formula & symmetry & system & measured & functional & remark & result \\
\hline
Ti3Ir2Zn3 & P-62m & - & - & rev-vdW-DF2 & - & DOS within ~0.4 eV of E_F 0.643 states/eV per atom \\
zirconium germanate (ZrGeO4) & I41/a & palladium-for-germanium substitution, 1/4 substitution & - & DD-r2SCANH & - & theoretical max. energy gap near E_F 3.762 eV; theoretical energy gap between occupied and unoccupied states 3.762 eV \\
TaRu2Ge(100) surface & I4/mmm & 6.2 Å slab & - & r2SCAN & - & workfunction 4.5 eV \\
AsOF & P21/c & magnesium-for-arsenic substitution, 1/8 substitution & - & HSE06+D3 & - & average distance from the dopant site to its 3 nearest neighbors 2.002 Å; ΔV/V (per-atom volumes) -9.831 % \\
Co4PdNi(010) surface & Amm2 & 5.1 Å slab & - & PBEsol & - & DOS within ~0.2 eV of E_F 1.246 states/eV per atom; spin polarization near E_F -70.89 %; maximum local spin moment 1.971 μB \\
BaAsF(100) surface & Cmcm & 8.9 Å slab & - & r2SCAN & doubtful & DOS within ~0.2 eV of E_F 0.241 states/eV per atom \\
HgZn2S3 & P21 & Ag substituting for Hg, 1 in 4 & - & HSE06 & - & theoretical max. energy gap near E_F 1.724 eV; theoretical energy gap between occupied and unoccupied states 0.000 eV \\
Y6Cu2ZnAg3 & I4mm & - & - & r2SCAN & doubtful: the k-mesh, or the interpolation on it, may be too coarse & formation energy referenced to the P4/mmm phases of Y3CuZn2 and Y3CuAg2 3.485 meV atom⁻¹ \\
LiMnIrO6(11-20) surface & P312 & 10.0 Å slab & - & PBEsol & doubtful & workfunction 6.3 eV \\
cubic Laves phase TiCo2 & - & - & - & HSE06 & - & DOS within ~0.4 eV of E_F 0.896 states/eV per atom \\
Zn3Se2Te & I-4m2 & sulfur-for-selenium substitution, 1/10 substitution & - & r2SCAN & - & substitutional energy -0.2 eV \\
Y2Hf2Ir3 & R-3m & - & - & HSE06 & - & DOS within ~0.2 eV of E_F 0.257 states/eV per atom \\
rock-salt AgBr & Fm-3m & I substituting for Br, 1 in 16 & - & r2SCAN & - & unit cell dimension a 5.807 Å; average distance from the dopant site to its 6 nearest neighbors 2.968 Å; ΔV/V (per-atom volumes) 1.166 % \\
Ca2RuSi2(010) surface & C2/m & 4.3 Å slab & - & HSE06 & - & DOS within ~0.2 eV of E_F 0.445 states/eV per atom \\
Mn3Fe3Sn2 & Pm & - & - & PET-OMat-S (machine-learned potential) & - & Hill-averaged shear modulus G_H 64.02 GPa; modulus of elasticity (Hill average) 153.2 GPa; highest Gamma-point phonon wavenumber of the calculated cell 266.8 cm-1; formation energy referenced to the P63/mmc phases of Mn3Sn and Fe3Sn 3.417 meV atom⁻¹; Poisson's ratio (Hill) 0.197; longitudinal wave speed c_L in a polycrystal 4.550 km s⁻¹ \\
TiRu3Al2 & P4/mmm & - & - & PBEsol & without LO-TO splitting & highest Γ-point phonon frequency 344 cm-1 \\
Ta3Nb2TiC6 & P1 & neutral tantalum-site vacancy (site 3 of 3), 24-atom host supercell & - & HSE06 & - & DOS within ~0.4 eV of E_F 0.218 states/eV per atom \\
CsPb2Cl5 & Immm & - & CsPb2Cl5 (tetragonal layered, I4/mcm): bulk modulus = 13.1 GPa (single crystal, 300 K, high-pressure single-crystal X-ray diffraction) & PBEsol & - & B_0 25 GPa \\
In2S3 & Fddd & (010) surface, 10.7 Å film & - & r2SCAN & - & E_surf 0.3 J m-2 \\
Mg8La & - & (110) film, about 14 Å thick ({100} on the underlying cubic axes), with Cd for the outermost Mg & - & HSE03+SOC & - & workfunction 3.7 eV \\
YWC2 & Pnma & (110) surface, 4.3 Å film & - & r2SCAN & - & E_surf 2.2 J m-2 \\
Hf3CuC(110) surface & Cmcm & 6.3 Å slab & - & r2SCAN & - & DOS within ~0.2 eV of E_F 0.660 states/eV per atom \\
enargite-type copper selenophosphate & - & palladium-for-copper substitution (site 1 of 2), 1/12 substitution & - & PBEsol & - & substitutional energy 0.4 eV \\
K3NiO2(100) surface & P42/mnm & 9.0 Å slab & - & PET-OMat-S (machine-learned potential) & - & E_surf 0.5 J m-2 \\
La2C2O(010) surface & C2/c & 4.3 Å slab & - & HSE06 & - & DOS within ~0.2 eV of E_F 0.309 states/eV per atom \\
RuCu3Al4 & P4/mmm & indium-for-aluminum substitution, 1/16 substitution & - & r2SCAN+D3(BJ)-ATM & - & DOS within ~0.4 eV of E_F 0.326 states/eV per atom \\
V4Mo5(100) surface & I4/mmm & 9.1 Å slab & - & PBEsol & - & E_surf 3.6 J m-2 \\
ordered K0.8Na0.2At & R-3m & selenium-for-astatine substitution (site 2 of 3), 1/15 substitution & - & rMS-RPBEl & - & total magnetization of the cell 1 μB; maximum local spin moment 0.505 μB \\
TiTaNi2Si2(010) surface & Amm2 & 3.9 Å slab & - & HSE06 & - & theoretical energy band gap 0.0 eV \\
ordered Cs0.5Na2.5Bi(11-20) surface & P3m1 & 13.6 Å slab & - & r2SCAN & - & electron affinity (EA) 3.0 eV \\
Ti2WCuAl8 & Amm2 & silicon-for-aluminum substitution (next to 6 Al, 2 Cu, 2 Ti and 2 W), 1/24 substitution & - & r2SCAN+SOC & doubtful: it includes the strain energy of another functional's geometry & substitutional energy 0.3 eV \\
Pt2AgCu4 & R3m & - & - & PET-MAD-S 1.6 (machine-learned potential) & - & cell volume per atom 14 Å3/atom \\